Computed values

Within DFT (PBE), a freestanding sheet of ordered GaTe0.5S0.5 (remark: doubtful) is found to have an electron affinity (EA) of 3.98 eV. Experiment gives SiO2 (P6222) a volume of 13.23 Å³/atom (diffraction). Within rigid-ion Morse (force field), beta-quartz silica is found to have a V/N of 13.8 Å3/atom. The (11-20) surface of CSi3 [P3m1] (6.8 Å film) was studied in PET-OMAD-S (machine-learned potential), where its surface formation energy equals 0.86 J m-2. Within DFT (PBE), niobium-site hafnium (Hf_Nb) in ferroelectric lithium niobate [#161] (1 in 8) (remark: doubtful) is found to have a total spin moment m_s of the cell of 0.999 μ_B and a largest on-site spin moment of 0.104 μ_B. Within DFT (PBE), monoclinic ordered AlAs0.6Sb0.4 [#5] is found to have an average nearest-neighbor distance around As (CN = 4) of 2.501 Å. Within PW91, a neutral platinum-site vacancy (V_Pt) in pyrite-type platinum diphosphide [#205] (24-atom cell) is found to have a calculated maximum gap around the Fermi energy of 0.301 eV and a calculated energy of the lowest unoccupied state relative to the highest occupied state of 0.000 eV. antiperovskite Ti3AlN was studied in PET-OMat-S (machine-learned potential), where its V/N equals 14.1 Å3/atom. Within PET-OMAD-S (machine-learned potential), Ca2AsP5 [Cm] is found to have a formation enthalpy of -0.65 eV/atom. Within DFT (r2SCAN), hexagonal MoN (molybdenum mononitride) [#194] is found to have a cell parameter a of 2.845 Å and a cell parameter along the c axis of 11.39 Å. the rhombohedral C1 N1 Nb1 Zr1 (11-20) surface [#160] (4.8 Å film) was studied in DFT (PBEsol), where its work function Φ equals 3.56 eV. Within HSE03, the monoclinic Ge1 N2 O1 Si1 (0 1 0) surface [#8] (6.0 Å film) is found to have a calculated band gap E_g of 2.85 eV. the rhombohedral Al1 In1 N1 Sb1 (11-20) surface [#160] (5.8 Å film) was studied in DFT (PBE), where its surface formation energy equals 0.47 J m-2. orthorhombic ordered NiGe0.5Si0.5 [#26] was studied in DFT (PBE) (remark: without LO-TO splitting), where its highest optical phonon frequency at Γ equals 366 1/cm. SrCa2AsBr3 [P4/mmm] was studied in DFT (r2SCAN), where its harmonic mean of the directional hole effective masses equals 0.379 m_e, its G_Hill equals 23.48 GPa, its E_Hill equals 57.81 GPa, its mixing energy relative to Ca3AsBr3 and Sr3AsBr3 in the Pm-3m structure equals 18.27 meV/atom, its isotropic Poisson ratio (VRH) equals 0.231 and its longitudinal sound speed in the polycrystalline material equals 4.308 km/s. tetragonal Ge1 Hf1 O8 Ti1 Zr1 [#82] was studied in DFT (PBEsol), where its ρ equals 6.887 g/cm3, its average nearest-neighbor distance ⟨d_NN⟩ equals 1.868 Å, its cell parameter a equals 4.899 Å, its cell parameter along the c axis equals 10.41 Å, its average nearest-neighbor distance around Ti (CN = 4) equals 1.854 Å and its average nearest-neighbor distance around Ge (CN = 4) equals 1.777 Å. Within PBE+D3(BJ), rhombohedral ordered In0.5Ga0.5Se0.5Te0.5 [#160] (remark: without LO-TO splitting) is found to have a highest optical phonon frequency at Γ of 250 1/cm. Measurements on NbSi2 (P6222) find a volume of 14.60 Å³/atom (diffraction). Within DFT (PBEsol), hexagonal niobium disilicide is found to have a V/N of 14.4 Å3/atom. As measured, VO2 (P42/mnm) has a volume of 9.77 Å³/atom (diffraction). Within DFT (r2SCAN), tetragonal rutile vanadium dioxide is found to have a V/N of 9.8 Å3/atom. Measurements on bulk AlAs (zinc blende, F-43m) find a smallest direct gap of 2.9 eV (photoresponse of surface barrier contact). Within hybrid DFT (HSE06), the wurtzite aluminum arsenide (10-10) surface (6.9 Å film) is found to have a calculated E_g (direct) of 2.492 eV. the orthorhombic Hf1 O4 Sn1 (0 1 0) surface [#30] (9.8 Å film) was studied in DFT (PBE), where its electron affinity (EA) equals 5.29 eV. Within DFT (PBEsol), the cubic cadmium selenide (1 1 0) surface [#216] (4.3 Å film) is found to have a surface formation energy of 0.29 J m-2. Within DFT (r2SCAN), the rhombohedral C2 Nb1 Sc1 (11-20) surface [#166] (8.0 Å film) is found to have a work function Φ of 3.77 eV. A neutral niobium-site vacancy (V_Nb) in monoclinic Nb1 O5 Ta1 [#6] (28-atom cell) was studied in DFT (PBE) (remark: doubtful: the moment doesn't fit the electron count, so bands are partly filled on this k-mesh), where its total spin moment m_s of the cell equals 0.556 μ_B and its largest on-site spin moment equals 0.278 μ_B. Within DFT (PBEsol), the (001) surface of Ta2O5 [C2/m] (10.3 Å film) is found to have an ionization potential of 6.16 eV. monoclinic In6 S1 Se5 [#8] was studied in MACE-MPA-0+D3(BJ) (machine-learned potential), where its compression modulus equals 27 GPa. Arsenic-site selenium (Se_As) (site 5 of 6) in monoclinic As6 B5 Ga1 [#8] (1 in 18) was studied in MACE-MPA-0 (machine-learned potential), where its substitution energy equals 0.27 eV. In experiments on CaF2 (Fm-3m), the volume is 13.59 Å³/atom (diffraction). alpha-calcium fluoride was studied in DFT (PBE), where its V/N equals 14.0 Å3/atom. Silver-site cadmium (Cd_Ag) (next to 2 Br and 4 Cl) in orthorhombic ordered AgCl0.5Br0.5 [#74] (1 in 16) was studied in DFT (PBE), where its cell parameter a equals 8.157 Å, its b-axis length equals 11.57 Å, its cell parameter along the c axis equals 8.150 Å, its mean distance between the dopant and its 6 nearest neighbours equals 2.753 Å and its volume change per atom equals 2.394 %. hexagonal Co3 Cu1 [#187] was studied in DFT (PBEsol), where its mean density of states in a window of roughly ±0.4 eV centred on E_F equals 0.957 states/eV per atom, its spin polarisation near the Fermi level equals -53.88 % and its largest on-site spin moment equals 1.605 μ_B. 3R-niobium disulfide was studied in rev-vdW-DF2, where its mean density of states in a window of roughly ±0.2 eV centred on E_F equals 0.935 states/eV per atom and its Fermi velocity averaged over the Fermi surface equals 2.260 10⁵ m/s. A neutral copper-site vacancy (V_Cu) in trigonal ordered Rb0.5Li0.5CuTe [#164] (24-atom cell, from the pure elements) was studied in PBE+D3(BJ) (remark: doubtful: it includes the strain energy of another functional's geometry), where its formation enthalpy equals -0.12 eV. Within BLYP+D3(BJ), bromine-site tellurium (Te_Br) in CdI2-type magnesium bromide [#164] (under -0.5% of biaxial strain in the (0001) plane, 1 in 18) is found to have a total spin moment m_s of the cell of 1 μ_B and a largest on-site spin moment of 0.661 μ_B.